{"compound": "AgCaAlTe3", "space_group": "No. 1", "method": "SevenNet-l3i5 (machine-learned potential)", "remark": "doubtful", "mean atomic volume [A^3/atom]": 31.9}
{"compound": "CdI2-type VTe2", "system": "under +4.5% shear between [1-100] and [11-20]", "method": "r2SCAN", "average DOS within approximately ±0.2 eV of the Fermi level [states/eV per atom]": 0.486, "Fermi velocity averaged over the Fermi surface [10⁵ m/s]": 3.285, "degree of spin polarisation around E_F [%]": 57.73, "largest local magnetic moment (spin contribution) [Bohr magnetons]": 1.634}
{"compound": "LiO8", "space_group": "No. 12", "method": "HSE06+D3(BJ)", "mean atomic volume [A^3/atom]": 10.0}
{"compound": "NbRu2Pt", "space_group": "No. 123", "system": "under +2.25% shear between [100] and [001]", "method": "HSE06", "average DOS within approximately ±0.2 eV of the Fermi level [states/eV per atom]": 0.466, "Fermi velocity averaged over the Fermi surface [10⁵ m/s]": 6.518, "strain energy [meV/atom]": 5.419, "σ_shear [GPa]": 5.392}
{"compound": "InSn", "space_group": "P4/mmm", "system": "-1% uniaxial strain along [100]", "method": "HSE06", "remark": "doubtful: the k-mesh, or the interpolation on it, may be too coarse", "strain energy [meV/atom]": 0.779, "uniaxial stress σ (positive in tension) [GPa]": -1.063}
{"compound": "Ge2Sn3", "space_group": "No. 160", "system": "ε_biax = +3% in the (0001) plane", "method": "r2SCAN", "lowest q = 0 optical phonon frequency ν_opt (minus sign if imaginary) [cm⁻¹]": 31.15}
{"compound": "Rb2CdCl2Br2", "space_group": "No. 139", "method": "LDA", "remark": "without LO-TO splitting", "maximum zone-center phonon frequency (no LO-TO splitting) [cm⁻¹]": 275}
{"compound": "Sn4Ge3Si3", "space_group": "No. 44", "method": "r2SCAN", "average DOS within approximately ±0.2 eV of the Fermi level [states/eV per atom]": 0.028}
{"compound": "In2AlNP2", "space_group": "No. 119", "method": "HSE06", "C13 [GPa]": 74.65, "C33 [GPa]": 130.6, "C44 [GPa]": 58.40, "polycrystalline Poisson's ratio ν (Hill average)": 0.292, "empirically predicted hardness H_V [GPa]": 6.916, "v_L (polycrystal) [km s⁻¹]": 5.847}
{"compound": "KBe2BO3F2", "space_group": "R32", "method": "PBEsol", "remark": "without LO-TO splitting", "maximum zone-center phonon frequency (no LO-TO splitting) [cm⁻¹]": 1298}
{"compound": "KNa2PO3S", "space_group": "Cm", "system": "-1.5% biaxial strain in the (001) plane", "method": "PBEsol", "static dielectric constant": 6.9}
{"compound": "FePtNi", "space_group": "No. 107", "system": "ε_biax = +2.4% in the (110) plane", "method": "PBEsol+DMFT", "maximum long-time d-shell magnetic moment in the paramagnetic phase [Bohr magnetons]": 2.622, "largest unscreened (instantaneous) d-shell local moment [Bohr magnetons]": 2.834}
{"compound": "Ga2BAlN3As", "space_group": "No. 6", "method": "r2SCAN", "electron effective mass [m₀]": 0.23}
{"compound": "In5P2Sb3", "space_group": "R3m", "method": "PBE0-1/3", "mean atomic volume [A^3/atom]": 30.7}
{"compound": "HgZn3Se2Te2", "space_group": "P3m1", "system": "+3% uniaxial strain along [11-20], other dimensions held", "method": "r2SCAN", "lowest q = 0 optical phonon frequency ν_opt (minus sign if imaginary) [cm⁻¹]": 22.66}
{"compound": "MgCd4Te5", "space_group": "I-4", "method": "PBEsol", "lowest q = 0 optical phonon frequency ν_opt (minus sign if imaginary) [cm⁻¹]": 39.99}
{"compound": "Fr4K2I5Br", "space_group": "No. 12", "method": "PBEsol", "E_f [eV atom⁻¹]": -1.65}
{"compound": "HgZn5S5Se", "space_group": "No. 156", "method": "HSE06", "calculated E_g^dir [eV]": 1.875}
{"compound": "B3Al2As4Sb", "space_group": "No. 160", "method": "HSE06", "mean atomic volume [A^3/atom]": 18.1}
{"compound": "Mg3Zn3S5Se", "space_group": "No. 156", "method": "r2SCAN", "electron effective mass [m₀]": 0.22}
{"compound": "RbBrF2", "space_group": "No. 194", "method": "r2SCAN+D3(BJ)", "harmonic mean of the directional hole effective masses [m₀]": 2.750}
{"compound": "In3Al2PSb4", "space_group": "No. 160", "system": "ε_biax = +3% in the (0001) plane", "method": "PBEsol", "strain energy [meV/atom]": 16.73, "mean in-plane stress (negative in compression) [GPa]": 2.803}
{"compound": "VIr2Zn", "space_group": "P4/mmm", "system": "+2% biaxial strain in the (001) plane", "method": "r2SCAN", "mean atomic volume [A^3/atom]": 13.9}
{"compound": "anosovite-type Ta3N5", "system": "ε_biax = +2.25% in the (010) plane", "method": "PBEsol", "remark": "without LO-TO splitting", "maximum zone-center phonon frequency (no LO-TO splitting) [cm⁻¹]": 864, "experiment": "Ta3N5 (orthorhombic Ta3N5, Cmcm): highest zone-centre phonon 910 cm⁻¹ (film, 300 K, Raman spectroscopy)"}
{"compound": "VWN2", "space_group": "P-62m", "method": "PBEsol", "E_f [eV atom⁻¹]": -0.95}
{"compound": "Sc6Co3NiZn2", "space_group": "No. 107", "method": "r2SCAN", "average DOS within approximately ±0.4 eV of the Fermi level [states/eV per atom]": 0.535, "degree of spin polarisation around E_F [%]": 17.48, "largest local magnetic moment (spin contribution) [Bohr magnetons]": 1.385}
{"compound": "Be3MgTe4", "space_group": "P-43m", "method": "SCAN0", "calculated E_g^dir [eV]": 3.604}
{"compound": "Co4Ge", "space_group": "No. 87", "method": "PBEsol", "mean atomic volume [A^3/atom]": 10.8}
{"compound": "LiGaSTe", "space_group": "No. 9", "method": "mBJ", "remark": "doubtful", "electron effective mass [m₀]": 0.68}
{"compound": "Cu2Au2SnPbO4", "space_group": "No. 5", "method": "r2SCAN", "bulk modulus [GPa]": 64}
{"compound": "SrPbSeO6", "space_group": "P312", "method": "optB86b-vdW", "electron effective mass [m₀]": 0.40}
{"compound": "LiYPtSi", "space_group": "No. 216", "method": "PBEsol", "remark": "without LO-TO splitting", "maximum zone-center phonon frequency (no LO-TO splitting) [cm⁻¹]": 354}